3R-cuprous aluminate | r2SCAN meta-GGA | ε_elec from r2SCAN 5.27; vs experiment: electronic permittivity = 3.6 (single crystal, along c, refractive index from interference fringes)
Al2TeS2 [No. 36] | HSE06 hybrid DFT | calculated smallest direct gap 3.12 eV
BaY2PtO5 [No. 127] | r2SCAN meta-GGA | calculated density 7.78 g/cm^3 | E_compound − E_competing phases 8 meV atom⁻¹ | cohesive energy (E_coh) 6.31 eV/atom
Mn3GaC(100) surface [No. 221] | RPBE | ΔE_H (RPBE) -0.25 eV | *CH3 adsorption energy ΔE from RPBE 0.82 eV | RPBE adsorption energy of H relative to that of CH3 -1.06 eV
HfO2: polar orthorhombic HfO2 with 1 La, 1 O, 1 Y and 2 H added, and 2 Hf removed, in charge state −2, structure 2a4e86 | r2SCAN meta-GGA | relative energy (starting structure = 0) -0.79 eV
silicon (111) surface strained by +2% with hydrogen on two-thirds of its sites and bromine on the rest | DFT (PBEsol) | E_grafting -0.254 eV per site
WSe2: monolayer WSe2 with 2 O added and 1 Se removed, structure 367d80 | Our DFT code (PBEsol) | relative energy (starting structure = 0) 2.07 eV
La2CuGaSi [No. 44] | r2SCAN meta-GGA (remark: the magnetic order is undecided) | magnetic moment per atom 0.2 μB per atom
ZnScON [No. 156] | HSE06+D3 | enthalpy of formation -2.0 eV/atom
ErRhGa [No. 62] | r2SCAN meta-GGA | enthalpy of formation -1.0 eV/atom
potassium metathiosilicate [No. 12] | DD-r²SCANH | energy by which the lowest direct gap exceeds the band gap with the DD-r2SCANH functional 0.10 eV
TlAlCr2O8 [No. 12] | r2SCAN meta-GGA | magnetic moment per atom 0.0 μB per atom
CaNi [No. 166] | r2SCAN meta-GGA | enthalpy of formation 0.1 eV/atom
TmRh3B2 [No. 191] | r2SCAN meta-GGA | cell volume per atom 13 Å^3/atom
CoAcO3 [Pm-3m], no spin | r2SCAN meta-GGA | shear modulus μ 136 GPa | tensile modulus 335 GPa
ReRh2Ir2(0001) surface [No. 156] | RPBE | ΔE_N (RPBE) -0.05 eV | ΔE_O (RPBE) 0.67 eV | ΔE_N* − ΔE_O* (RPBE) -0.73 eV
PbCu2O2 [C2/c] | r²SCAN+rVV10 | enthalpy of formation -0.8 eV/atom
LaMg3 [No. 225] | DFT (PBE) | calculated density 3.32 g/cm^3 | E_compound − E_competing phases -27 meV atom⁻¹ | cohesive energy (E_coh) 2.32 eV/atom | D(E_F) 0.54 per eV per atom
Sc3Ir(110) surface [No. 221] | DFT (PBE) | surface energy γ 0.6 J m-2
fourfold-coordinated F adjacent to Ge and Sr in ZrO2 at Δμ(O) = −1.2 eV | HSE06 hybrid DFT | thermal ionization energy of the first trapped electron 1.25 eV | optical trap depth of the first electron 2.71 eV
BCT-zinc(II) oxide | r2SCAN meta-GGA | calculated density 5.45 g/cm^3 | E_compound − E_competing phases 33 meV atom⁻¹ | cohesive energy (E_coh) 3.73 eV/atom; vs experiment: ZnO (P63mc): cohesive energy = 728.18 kJ/mol (enthalpy of atomisation at 298.15 K); ZnO (zincite, P63mc): density = 5.606 g/cm³
polycrystalline Cu containing 0.09% Ta (grain size 40 nm, Σ5(100) twist boundaries) | PBE activation and segregation energies in a Korhonen-type stress, solute and void model | log10 lifetime (h) 3.11
Tl2BaXeSe2 [No. 166] | r²SCAN+rVV10 | enthalpy of formation -1.0 eV/atom
H|Si2|H at +0.18% strain with 21×10¹² electrons per cm² | VASP (PBE, rigid bands) | Stark shift of the band gap -6 meV | gate voltage 2.71 V | capacitive effective thickness 1.67 nm